{"compound": "RhYO3", "space_group": "#62", "system": "(121) facet", "method": "DFT-PBEsol", "specific surface energy [J m⁻²]": 1.71}
{"compound": "Lu2CaO4", "space_group": "#62", "method": "DFT-r2SCAN", "atomic volume [Å3/atom]": 13.2, "measured": "volume = 13.29 Å³/atom (diffraction)"}
{"compound": "RuNi3Ge2", "space_group": "#26", "method": "DFT-r2SCAN", "bulk modulus [GPa]": 205}
{"compound": "Cd4Ag5Li", "space_group": "#2", "system": "(01-1) facet", "method": "DFT-r2SCAN", "specific surface energy [J m⁻²]": 0.84}
{"compound": "Zn2Au3Y", "space_group": "#62", "method": "DFT-r2SCAN", "total magnetic moment per atom [μB/atom]": 0.00}
{"compound": "AlZn2Hf", "space_group": "#123", "method": "derived from r²SCAN, and from the RPA on the lowest face (on RPBE's orbitals, with r²SCAN's relaxation)", "shear modulus × atomic spacing / surface energy (RPA)": 10.7}
{"compound": "Bi2Ca3Ge3O12", "space_group": "#230", "method": "DFT-r2SCAN", "bulk modulus [GPa]": 110}
{"compound": "V16RuTi7O32", "space_group": "#23", "method": "DFT-HSE06", "ρ [g/cm3]": 4.76, "E_hull (compound itself excluded from the hull) [meV/atom]": 88}
{"compound": "AlCa2F7", "space_group": "#62", "method": "PBEsol ΔSCF, scaled to measurement", "position of the lowest-energy 4f-5d absorption band of trivalent cerium [eV]": 4.38, "E_em(Ce³⁺, 5d → 4f) [eV]": 4.26}
{"compound": "SnMgAsP", "space_group": "#24", "method": "HSEsol", "total magnetic moment per atom [μB/atom]": 0.00}
{"compound": "CdAg2GeTe2Se2", "space_group": "#5", "system": "(110) facet", "method": "DFT-r2SCAN", "specific surface energy [J m⁻²]": 0.27}
{"compound": "Bi2Au2SrBa", "space_group": "#164", "system": "(01-11) facet", "method": "r²SCAN+rVV10", "WF [eV]": 2.79}
{"compound": "AlIr3Sc2", "space_group": "#164", "system": "(10-10) facet", "method": "DFT-r2SCAN", "specific surface energy [J m⁻²]": 2.33}
{"compound": "Ho6HfTa5N12", "space_group": "P-62m", "method": "DFT-r2SCAN", "atomic volume [Å3/atom]": 12.0}
{"compound": "ternary skutterudite Ge3Ir2S3", "space_group": "R-3", "method": "r²SCAN+rVV10", "modulus of rigidity (G) [GPa]": 88, "modulus of elasticity [GPa]": 219}
{"compound": "Nb5HfC6", "space_group": "#12", "system": "Ni_i", "method": "DFT-r2SCAN", "interstitial nickel binding energy [eV]": -3.19, "effective volume of one added nickel atom [Å3]": 15.5, "net spin moment change of the simulation cell after inserting one nickel atom [μB]": 0.00}
{"compound": "SnTi3O8", "space_group": "#71", "system": "Va_O⁰, O-rich", "method": "DFT-r2SCAN", "formation energy [eV]": 3.94}
{"compound": "SbAsSe3", "space_group": "#14", "method": "r²SCAN+D4", "exfoliation energy per unit area [meV/Å²]": 18.1, "IP of the freestanding monolayer [eV]": 5.595, "total magnetic moment per area of an isolated single layer [μB per nm²]": 0, "computed monolayer E_g,dir − E_g [eV]": 0.18, "computed bulk-to-monolayer band-gap widening [eV]": 0.58}
{"compound": "Ba3BO3As", "space_group": "#194", "method": "G₀W₀@r²SCAN (with r²SCAN's spin-orbit coupling added)", "computed direct bandgap E_g,dir (G0W0 with SOC) [eV]": 3.01, "computed direct QP gap minus fundamental QP gap (G_0W_0, SOC included) [eV]": 0.09}
{"compound": "AgMgInTe3", "space_group": "C2221", "system": "elements: metals", "method": "r²SCAN+rVV10", "lowest formation energy of an A_B + B_A antisite defect pair [eV]": 0.24}
{"compound": "GaBi8Y7Ca8Se32", "space_group": "#8", "method": "r²SCAN, quasi-harmonic to first order", "average linear CTE at 300 K (r2SCAN) [10⁻⁶/K]": 12.2, "mean α_L (r²SCAN, 300–1000 K) [10⁻⁶/K]": 12.6, "r2SCAN Grüneisen parameter γ at 300 K": 1.00, "r2SCAN thermal pressure coefficient at 300 K [MPa/K]": 1.38}
{"compound": "Ga2Ta3", "space_group": "#127", "system": "(201) facet", "method": "DFT-r2SCAN", "specific surface energy [J m⁻²]": 2.48}
{"compound": "NaNi2Al9", "space_group": "P6/mmm", "method": "DFT-r2SCAN", "modulus of rigidity (G) [GPa]": 60, "modulus of elasticity [GPa]": 146}
{"compound": "Pt3V2", "space_group": "#139", "system": "(001) facet", "method": "DFT-PBEsol", "WF [eV]": 4.80}